At the PET-MAD-S 1.6 (machine-learned potential) level, tetragonal magnesium indium selenide [#82] shows a volume per atom of 28.8 Å³ per atom.
According to r2SCAN, monoclinic potassium lanthanum terbium sulfide K3La2TbS6 [#12] has a Hill-averaged shear modulus GH of 25.90 GPa, a polycrystalline Young's modulus (Hill) of 64.42 GPa, a max. Γ phonon freq. (computed cell) of 254.9 cm⁻¹, a max. atomic spin moment ms of 5.945 μ_B, a mixing enthalpy with respect to R-3m KTbS2 and R-3m KLaS2 of 5.737 meV per atom and a Poisson's ratio (Voigt–Reuss–Hill average) of 0.244.
According to PBEsol, FrYSe2 [R-3m] (-1.6% uniaxial strain along [11-20]) has a minimum optical phonon frequency ω_min at the Γ point (imaginary modes negative) of 48.36 cm⁻¹.
At the MN15 level, GaAl3N4 [R-3m] (-3% biaxial strain in the (0001) plane) shows a calculated band gap Eg of 6.98 eV. Experimentally, Al0.75Ga0.25N (alloy, wurtzite, P63mc) has a band gap of 5.25 eV (film, 300 K, deep-UV photoluminescence).
At the rSCAN level, cubic intermetallic TiNiCuIn [#216] shows a calculated band gap Eg of 0.00 eV.
At the EAM (force field) level, tetragonal intermetallic NiPt2Pd [#123] shows an elastic stiffness c44 of 79.80 GPa, a Poisson's ratio (Voigt–Reuss–Hill average) of 0.387, a longitudinal sound velocity vl (polycrystalline) of 4.311 km s⁻¹, a polycrystalline shear wave velocity of 1.853 km s⁻¹ and a Debye temperature from elastic wave velocities of 260.7 K.
At the optB86b-vdW level, orthorhombic intermetallic AlSnCu [#46] shows a density of states within about 0.4 eV of the Fermi energy of 0.343 states/eV per atom and a mixing enthalpy with respect to I4/mcm Al2Cu and I4/mcm Sn2Cu of 59.33 meV per atom.
According to r2SCAN, tetragonal indium aluminum antimonide InAl4Sb5 [#119] (remark: without LO-TO splitting) has a highest Γ-point phonon frequency of 335 cm⁻¹.
According to HSE06, orthorhombic intermetallic Ag4Al [#71] (remark: without LO-TO splitting) has a highest Γ-point phonon frequency of 197 cm⁻¹.
According to rev-vdW-DF2, monoclinic intermetallic Sc2PdPtZn [#8] (remark: doubtful: it includes the strain energy of another functional's geometry) has a mixing enthalpy with respect to Immm Sc2Pd2Zn and Immm Sc2Pt2Zn of -6.13 meV per atom.
At the SevenNet-l3i5+D3(BJ) (machine-learned potential) level, triclinic AsPO2F6 [#2] shows a bulk modulus B0 of 11 GPa.
According to PBEsol+DMFT, rhombohedral gold nickel telluride AuNiTe2 [#166] has a largest long-lived d-shell local moment in the paramagnetic state of 0.123 μ_B, a largest equal-time local magnetic moment of any d shell of 0.998 μ_B and an effective mass enhancement of 1.200.